rMS-RPBEl gives neutral antisite Sn on the In sublattice in BaPt₂InSn (P1̄) (pure-element reservoirs, 30-atom supercell) (remark: doubtful: it includes the strain energy of another functional's geometry) a formation energy of -0.38 eV.
HSE06 gives Ni substituting for Al in RuPdGaAl (F-43m) (12.5% Ni) a density of states within about 0.4 eV of the Fermi level of 0.248 states/eV per atom.
rVV10 gives a neutral vacancy on the P sublattice in AsP (P3m1) (supercell of 36 atoms, under arsenic-rich conditions) a formation energy of 1.35 eV.
r2SCAN gives a Cu substitutional on Co in cubic Laves phase TiCo₂ (1 of 16 replaced) a lattice constant a of 6.593 Å, a mean distance from the doped site to its 6 nearest neighbours of 2.355 Å and a change in volume per atom of 0.690 %.
PBEsol+DMFT predicts that Hf₃ZrMn₂ (P4/mmm) has a largest lasting moment of a d shell in the paramagnet of 0.511 μB and a largest instantaneous moment of a d shell of 1.887 μB.
r2SCAN gives a (100) slab of In₂Al₃P₂As₃ (C2) (film thickness 18.2 Å) a theoretical band gap of 1.47 eV.
In experiments on Ca2ZnN2 (I4/mmm), the formation enthalpy is -378.9 kJ/mol (powder, high-temperature oxide melt drop solution calorimetry). SevenNet-l3i5 (machine-learned potential) gives Ca2ZnN2 (I4/mmm) a formation energy of -0.74 eV/atom.
LDA gives the (010) surface of PbGe2F6 (C2/m) (6.9 Å film) (remark: doubtful: the cells may differ in a second way, such as a distortion that only some of them made, so their differences needn't come from the stated change) an ionization energy of 7.11 eV.
AM05 gives Ag2Sb2SeS5 (Cm) a volume of 24.8 Å³/atom.
HSE12s gives a sheet of Ag2RuBr6 an ionization energy of 6.95 eV.
HSE06 gives a (100) slab of Ta₇Mo (parent-cubic {110} orientation, thickness of about 9 Å, with replacement of the outermost molybdenum by chromium) a work function of 4.83 eV.
r2SCAN gives a neutral vacancy on the Co sublattice in TaCo₂Ni (P4/mmm) (32-atom supercell) a density of states within about 0.4 eV of the Fermi level of 0.408 states/eV per atom, a spin polarisation near the Fermi level of -58.16 %, a net spin moment of the cell of 5.858 μB and a largest spin moment on one atom of 0.774 μB.